[r2SCAN] Lu2NiSi4O12 (C2/m, No. 12): largest spin moment on one atom = 1.730 μB
[PET-MAD-S 1.6 (machine-learned potential)] NbW6 (Fmmm, No. 69), -2% uniaxial strain along [100]: volume = 16.1 Å³ per atom
[PBEsol] Hg2Zn3S4Se (R3m, No. 160): volume = 22.2 Å³ per atom
[PBE] Fe2Ni (I4/mmm): magnetic moment = 1.87 μB per atom
[PBE] HfTiS4 (Pmmn): hole mass (harmonic mean over directions) = 0.348 m_e
[LAK] CsI (Fm-3m), +3% biaxial strain in the (001) plane, other dimensions held (remark: without LO-TO splitting): highest zone-center phonon = 73 cm⁻¹; vs observed: unstrained CsI (Pm-3m): highest zone-centre phonon = 63.7 cm⁻¹ (give or take 1.7)
[PBEsol] Nb3Co3Cu2Al4 (C222): density = 6.873 g/cm³, mean distance to the nearest neighbour = 2.551 Å, lattice constant a = 5.163 Å, lattice constant b = 8.257 Å, lattice constant c = 7.827 Å, mean distance from the Nb site to its 12 nearest neighbours = 2.707 Å
[LAK] ZrTiS4 (P-4m2): calculated band gap = 0.69 eV
[MACE-MPA-0 (machine-learned potential)] YGa2N3 (Cmcm, No. 63), on the lattice of YSc2N3 (remark: without LO-TO splitting): highest zone-center phonon = 616 cm⁻¹
[AM05] rock-salt SnSe (Fm-3m, No. 225): volume = 26.4 Å³ per atom; vs observed: volume = 27.27 Å³/atom (diffraction)
[SevenNet-l3i5 (machine-learned potential)] TiSi2O6 (C222, No. 21), P2 order with 67% unlike pairs: energy relative to the C222 order with 67% unlike pairs = -0.001 meV/atom
[PBEsol] Li3W4O12 (Im-3m): density = 6.948 g/cm³, mean distance to the nearest neighbour = 2.041 Å, lattice constant a = 7.681 Å, mean distance from the Li site to its 12 nearest neighbours = 2.706 Å
[vdW-DF-C09] LiIrGa2 (Fm-3m): density of states within about 0.2 eV of the Fermi level = 0.395 states/eV per atom, mean Fermi velocity = 8.115 10⁵ m/s
[rev-vdW-DF2] ZnGeO2 (P4mm, No. 99) (remark: doubtful: the cell is unstable against strain in DFT): elastic constant C11 = 70.10 GPa, elastic constant C12 = 92.17 GPa, elastic constant C13 = 11.11 GPa, elastic constant C33 = 17.21 GPa, elastic constant C44 = -8.62 GPa
[revPBE] RuPtNi2Al8 (C2, No. 5): volume = 15.4 Å³ per atom
[PBEsol] Li4VCO6 (C2): largest spin moment on one atom = 0.671 μB